DFT results

Calculations on cubic TaVMoRh (space group #216) with SCAN yield a ΔE_f of -0.32 eV/atom.
With HSE, we obtain for cubic CdSe (space group #216) (+3% uniaxial strain along [110]) (remark: without LO-TO splitting) a top zone-centre optical mode of 162 1/cm. As measured, unstrained CdSe (zincblende, F-43m) has a zone-centre TO phonon of 169 cm⁻¹ (300 K).
With r2SCAN+D3(BJ)-ATM, we obtain for Cs2TlTaSe4 (space group I-42m) a ΔE_f of -1.14 eV/atom.
Calculations on tetragonal InAl4P5 (space group #119) with GGA-PBEsol yield an ε_s of 11.1.
With r²SCAN, we obtain for orthorhombic Ge2AlTaO6 (space group #25) a calculated energy gap of 2.23 eV.
Calculations on tetragonal MgPtNiZn (space group #119) with GGA-PBEsol yield a directionally averaged resistivity–mean free path product of 10.39 10⁻¹⁶ Ω m², a resistivity–mean free path product in the basal plane of 12.85 10⁻¹⁶ Ω m², a (ρλ)_c of 7.510 10⁻¹⁶ Ω m², a ν_VRH of 0.324, a v_L (polycrystal) of 4.661 km s⁻¹ and a transverse elastic wave velocity in the polycrystal of 2.379 km s⁻¹.
Calculations on HfV2CN2 (space group I4mm) with GGA-PBEsol yield a V/N of 9.8 Å3/atom.
Calculations on trigonal FrK2F3 (space group #164) (-1.2% uniaxial strain along [0001]) with LAK yield a V/N of 21.6 Å3/atom.
Calculations on trigonal SrAlZn2Si2 (space group #164) with optB86b-vdW yield a D(E) averaged from about 0.2 eV below to about 0.2 eV above E_F of 0.302 states/eV per atom.
Calculations on tetragonal Ca4ZnO5 (space group #79) (+3.6% shear strain between [001] and [110]) with GGA-PBEsol yield an energy relative to the unstrained structure of 3.680 meV per atom and a shearing stress (τ) of 2.554 GPa.
With rVV10, we obtain for tetragonal Zr6IrPd (space group #139) a D(E) averaged from about 0.2 eV below to about 0.2 eV above E_F of 0.958 states/eV per atom.
With r2SCAN+D4, we obtain for tetragonal CuAlSe2 (space group #84) a V/N of 25.2 Å3/atom. In the lab, CuAlSe2 (I-42d) shows a volume of 21.54 Å³/atom (diffraction).
With GGA-PBEsol, we obtain for tetragonal Hf4CoP (space group #97) a bulk elastic modulus of 151 GPa.
Calculations on Zn5AuCu2 (space group I4/mmm) with GGA-PBEsol (remark: doubtful) yield an electron-phonon resistivity at 300 K of 5.2 μΩ cm.
With HSE, we obtain for cubic Rh3In (space group #221) (on the lattice of Pt3In) a calculated energy gap of 0.00 eV.
With GGA-PBEsol, we obtain for SrCaSc4O8 (space group F-43m) (+0.75% biaxial strain in the (110) plane) (remark: without LO-TO splitting) a top zone-centre optical mode of 630 1/cm.
With GGA-PBEsol, we obtain for purple plague (AuAl2) (space group Fm-3m) (-1.5% biaxial strain in the (111) plane, other dimensions held) (remark: without LO-TO splitting) a top zone-centre optical mode of 284 1/cm.
Calculations on SrSiO3 (space group P212121) with GGA-PBEsol yield an arithmetic mean of the Voigt and Reuss shear moduli of 35.54 GPa, an E_VRH of 89.34 GPa, a ν_VRH of 0.257, a v_L (polycrystal) of 5.294 km s⁻¹ and a transverse elastic wave velocity in the polycrystal of 3.028 km s⁻¹.
With optB86b-vdW, we obtain for tetragonal Zr2RuHg (space group #123) a lowest optical-branch frequency at the BZ center (negative for an imaginary mode) of 78.95 1/cm.
Calculations on orthorhombic ZrTiRu2N4 (space group #47) with HSE yield a net magnetic moment μ of 0.07 Bohr magnetons per atom.
Calculations on Ti3Mo (space group Immm) with PET-MAD-S 1.6 (machine-learned potential) yield a ΔE_f of -0.10 eV/atom.
With r²SCAN, we obtain for monoclinic Al2SSeTe (space group #8) a direction-averaged hole mass m_h (harmonic mean) of 0.758 m0.
Calculations on Cu2HgPbSSe3 (space group Cm) (on the lattice of Cu2HgGeSSe3) with PET-MAD-S 1.6 (machine-learned potential) yield a lowest optical-branch frequency at the BZ center (negative for an imaginary mode) of 12.25 1/cm.
With r²SCAN, we obtain for cubic Ta6PtSn (space group #200) a V/N of 17.9 Å3/atom.